Calculated properties

Measurements on W0.5Mo0.5Se2 (monolayer, P63/mmc) find an optical gap of 1.63 eV (monolayer, 12 K, photoluminescence). With PBE+rVV10L, we obtain for ordered W0.5Mo0.5Se2 (#2) a computed maximum bandgap in the neighbourhood of the Fermi energy of 0.778 eV and a computed energy gap between occupied and unoccupied states of 0.778 eV.
Calculations on the (100) surface of K2S3 (Cmc21) (7.3 Å film) with PET-MAD-S 1.6 (machine-learned potential) yield a surface formation energy of 0.28 J m-2.
Calculations on a substitutional Si impurity at the Al site (SiAl) (site 2 of 4) in InAl2N3 (indium aluminum nitride) (#156) (substituted fraction x = 1/12) with DFT (LDA) (remark: doubtful: it includes the strain energy of another functional's geometry) yield a ΔE_sub of 1.53 eV.
Calculations on an atomically thin sheet of ordered In0.5Al0.5Se with DFT (PBEsol) yield a largest normal-mode wavenumber at the simulation cell's Brillouin-zone center of 391.3 1/cm.
Calculations on TaNbC (tantalum niobium carbide) (#156) with WC (remark: doubtful: it includes the strain energy of another functional's geometry) yield a heat of formation of -0.61 eV atom⁻¹.
Calculations on the (010) face of intermetallic CaPtGa (#62) (6.6 Å thick layer) with DFT (LDA) (remark: doubtful) yield a density of electronic states g(E) within roughly 0.2 eV on either side of the Fermi level of 0.461 states/eV per atom.
Experimentally, WSi2 (hexagonal, P6222) has a band gap of 0.4 eV (film, thermal gap from intrinsic region above 800 K, metastable phase, sheet resistivity vs temperature). Calculations on the (0001) face of hexagonal WSi2 (6.6 Å thick layer) with MS2 yield a computed E_g of 0.00 eV.
Calculations on ordered Cs0.5Rb0.5O (#44) with DFT (r2SCAN) yield a direction-averaged hole mass m_h (harmonic mean) of 1.969 m_e and a CsO–RbO mixing energy (Immm endmembers as reference) of 7.544 meV per atom.
With DFT (PBEsol), we obtain for a slab cut parallel to the (010) plane of KO3Cl (approx. thickness 8 Å, Se instead of the outermost O) an EA of 3.38 eV.
With HSE06@PBE, we obtain for the (100) face of Zn3SSe2 (#36) (5.9 Å thick layer) an E_vac − E_VBM of 6.81 eV.
With DFT (PBE), we obtain for Ca substituting for Y (site 2 of 2) in LaY2ScO6 (R3) (1 in 6) a ΔE_sub of 3.73 eV.
With MACE-MPA-0 (machine-learned potential), we obtain for Cs2Rb2IrCuC4 (#156) a heat of formation of 0.10 eV atom⁻¹.
With optB88-vdW, we obtain for GeBiSbSe4 (#160) (remark: doubtful: it includes the strain energy of another functional's geometry) a heat of formation of -0.29 eV atom⁻¹.
With PET-OMAD-S+D3(BJ) (machine-learned potential), we obtain for ordered MgI1.25Br0.75 (#8) an incompressibility of 24 GPa.
With DFT (PBE), we obtain for HfV2TiO8 (Pm) a magnetic moment per atom of 0.17 Bohr magnetons per atom.
With r²SCAN+rVV10, we obtain for a sheet of HfGeSe3S a computed E_g of 0.00 eV.